| Formula | Symmetry | System | Functional | Remark | Result | observed |
|---|---|---|---|---|---|---|
| Ti3S4Se2 | P3m1 | - | r²SCAN+D3(BJ) | - | electronic density of states near the Fermi level (within about 0.2 eV) 0.178 states/eV per atom | - |
| WMo2S5Se | No. 156 | - | HSE06+D3(BJ) | - | mean atomic volume 17.0 A^3/atom | - |
| ordered KTa0.5Nb2.5O8 | No. 1 | - | HSE06+BSE | - | ground-state direct-exciton binding energy 0.798 eV; refractive index n at 589 nm with electron-hole interaction 2.300 | - |
| LaVO4 | I41/a | at 1.5 GPa | PBEsol | - | mean atomic volume 13.0 A^3/atom | LaVO4 (P21/c) at ambient pressure: volume 13.91 Å³/atom (diffraction) |
| InGa2Al2As5 | Imm2 | on the lattice of InGa2Al2P5 | HSE06 | - | theoretical energy band gap 1.73 eV | - |
| Sc4ZnCd3Sn4 | Imm2 | - | vdW-DF-C09 | doubtful: it includes the strain energy of another functional's geometry | enthalpy of mixing ΔH_mix from the P63/mmc end members ScZnSn and ScCdSn 6.786 meV/atom | - |
| TiNb2C2 | No. 71 | - | r²SCAN | - | electronic density of states near the Fermi level (within about 0.2 eV) 0.447 states/eV per atom | - |
| YHg2 | No. 191 | - | r²SCAN-L | - | electronic density of states near the Fermi level (within about 0.2 eV) 0.626 states/eV per atom; Fermi velocity averaged over the Fermi surface 5.920 10⁵ m/s | - |